{"formula": "purple plague (AuAl2)", "xc": "vdW-DF", "volume [Å³/atom]": 20, "measured": "volume = 18.00 Å³/atom (diffraction)"}
{"formula": "trigonal TlMgBiBr6", "sg": "P312", "xc": "HSE06", "remark": "doubtful", "mean electron effective mass [m_e]": 0.97}